First-principles data

| formula | space group | system | functional | remark | result | experimental value |
|---|---|---|---|---|---|---|
| W$_2$SiN | P2 | - | PET-MAD-S 1.6 (machine-learned potential) | - | mean atomic volume 12.9 Å^3/atom | - |
| Cu$_4$ScInAl$_2$Se$_8$ | Amm2 | - | r2SCAN | - | ΔE$_f$ -0.80 eV per atom | - |
| Sr$_2$SnO$_4$ | Pbam | - | evGW0@PBEsol | - | computed largest gap near E$_F$ 4.258 eV; computed energy gap between occupied and unoccupied states 4.258 eV | Sr2SnO4 (Cmce): optical gap 4.6 eV (roughly, at an unstated temperature, by optical absorption) |
| CsNbP2O8 | C2/m | Cl substituting for O (site 3 of 3), 1 in 24 | optB88-vdW | - | net spin magnetic moment per cell 1 Bohr magnetons; largest local spin magnetic moment μ$_{spin}$ 0.662 Bohr magnetons | - |
| A15 Ta$_3$Au | - | point defect Sn$_\text{Au}$, 1 in 16 | SOGGA11 | - | electronic density of states near the Fermi level (within about 0.4 eV) 1.064 states/eV per atom | - |
| LaPt$_2$Ag$_3$ | P6/mmm | - | r2SCAN | - | electronic density of states near the Fermi level (within about 0.4 eV) 0.331 states/eV per atom | - |
| PH4Br | P4/nmm | neutral H interstitial, 48-atom cell | r2SCAN+rVV10 | doubtful: differences from other cells or methods may come from unequal k-meshes, smearings or other settings | largest local spin magnetic moment μ$_{spin}$ 0.313 Bohr magnetons | - |
| V3PO7 | R3m | (11-20) surface, 8.0 Å film | r2SCAN+D3(BJ)-ATM | doubtful: it includes the strain energy of another functional's geometry | surface energy σ 1.70 J/m^2 | - |
| V$_4$WRu | Cmmm | - | MACE-MPA-0 (machine-learned potential) | - | Voigt–Reuss–Hill shear modulus 91.60 GPa; Young's modulus E in the Hill approximation 245.2 GPa; Poisson's ratio (Voigt–Reuss–Hill average) 0.339; longitudinal wave speed c$_L$ in a polycrystal 6.247 km/s; v$_t$ (polycrystal) 3.085 km/s; θ$_D$ from the mean sound velocity 427.3 K | - |
| NbVMo$_8$Si$_6$ | C2 | point defect Va$_\text{Si}^{0}$ (next to 8 Mo and 2 Si), 32-atom cell | r2SCAN | - | mean radial displacement of the defect's first coordination shell (positive outward) -0.027 Å; maximum atomic displacement in the host lattice 0.105 Å | - |
| (110) Zr$_5$TaZn$_4$ surface | P4/mmm | 7.1 Å film | BEEF-vdW | - | electronic density of states near the Fermi level (within about 0.2 eV) 1.180 states/eV per atom | - |
| Ta2Nb4As3P3 | Cm | neutral Nb vacancy (site 4 of 4), 36-atom cell, from the pure elements | r2SCAN+SOC | doubtful: it includes the strain energy of another functional's geometry | E$_f$ 4.11 eV | - |
| SrAg2In5 | - | (010) film, about 12 Å thick (on the ordered crystal's own axes), with Ga for the outermost In | r2SCAN | - | electronic density of states near the Fermi level (within about 0.2 eV) 0.373 states/eV per atom | - |
| Ga$_8$PAs$_6$Sb | Pm | point defect Vac$_\text{As}^{0}$ (site 1 of 6), 32-atom cell, from the pure elements | r2SCAN | - | E$_f$ 3.24 eV | - |
| Ag2ZnSiTe4 | I-42m | - | r2SCAN | - | unit cell dimension a 6.083 Å; unit-cell edge length c 12.95 Å | - |
| Pt$_3$Cu$_2$ | P$\bar{3}$m1 | - | r2SCAN+SOC | doubtful: it includes the strain energy of another functional's geometry | ΔE$_f$ -0.12 eV per atom | - |
| Cd2SnO4 | C2/m | - | HISS+SOC | - | computed electronic band gap 2.87 eV | - |
| (11$\bar{2}$0) KICl$_2$ surface | P6$_3$/mmc | 12.5 Å film | HSE06 | - | computed electronic band gap 3.25 eV | - |
| Ga$_2$Al$_2$As$_3$Sb | Cm | point defect Vac$_\text{Sb}^{0}$ (site 1 of 2), 48-atom cell, from the pure elements | PET-OMat-S+D3(BJ) (machine-learned potential) | - | E$_f$ 2.10 eV | - |
| MoCo2Pt | - | (100) film, about 7 Å thick, with Ni for the outermost Co | LDA | - | electronic density of states near the Fermi level (within about 0.2 eV) 1.233 states/eV per atom; spin polarization near the Fermi level -8.62 %; largest local spin magnetic moment μ$_{spin}$ 0.515 Bohr magnetons | - |
| (001) Zr$_8$Au surface | I4/mmm | 6.3 Å film | MACE-MPA-0 (machine-learned potential) | - | surface energy σ 1.46 J/m^2 | - |
| TiNbGe | P4/nmm | - | HISS | - | electronic density of states near the Fermi level (within about 0.2 eV) 0.446 states/eV per atom | - |
| PtPd$_2$Te$_3$Se$_3$ | - | point defect Vac$_\text{Se}^{0}$ in a sheet, 36-atom cell | HSE06 | - | thickness between the outermost atoms 2.776 Å; mean radial displacement of the defect's first coordination shell (positive outward) 0.036 Å; maximum atomic displacement in the host lattice 0.091 Å | - |
| BiF2Cl | Cmcm | - | r2SCAN | - | ΔE$_f$ -2.11 eV per atom | - |
| BaLa$_2$O$_4$ | Fd$\bar{3}$m | point defect Sr$_\text{Ba}$, 1 in 4 | HSE06 | - | computed largest gap near E$_F$ 4.913 eV; computed energy gap between occupied and unoccupied states 4.913 eV | - |
| SrPb$_2$SnO | P4/mmm | - | r2SCAN | - | mass density 8.205 g/cm^3; average nearest-neighbor distance 2.720 Å; unit cell dimension a 5.109 Å; unit-cell edge length c 4.936 Å; mean bond length at the Sr site for 2-fold coordination 2.468 Å; mean bond length at the Pb site for 2-fold coordination 2.555 Å | - |
| GeSi$_2$ | P$\bar{4}$m2 | point defect Vac$_\text{Si}^{0}$ (site 2 of 5), 48-atom cell | HSE06 | - | computed energy gap between occupied and unoccupied states 0.000 eV | - |
| (100) InAl$_2$As$_2$Sb surface | I$\bar{4}$m2 | 8.5 Å film | r2SCAN+D4+SOC | - | surface energy σ 0.75 J/m^2 | - |
| HfVSnS$_6$ | Cm | - | N12 | doubtful: it includes the strain energy of another functional's geometry | ΔE$_f$ -0.77 eV per atom | - |
| ScTe | P4/nmm | neutral Te interstitial, 32-atom cell, Sc-rich | SOGGA | doubtful: it includes the strain energy of another functional's geometry | E$_f$ 3.77 eV | - |
| Sn$_3$Ge$_6$Si$_{14}$P | P1 | far pair | r2SCAN | - | computed largest gap near E$_F$ 0.346 eV; computed energy gap between occupied and unoccupied states 0.000 eV | - |
| MnCo$_2$Al$_4$ | R$\bar{3}$m | point defect Fe$_\text{Mn}$, 1 in 6 | r2SCAN | - | electronic density of states near the Fermi level (within about 0.4 eV) 0.412 states/eV per atom; spin polarization near the Fermi level 5.02 %; net spin magnetic moment per cell 0.131 Bohr magnetons; largest local spin magnetic moment μ$_{spin}$ 3.250 Bohr magnetons | - |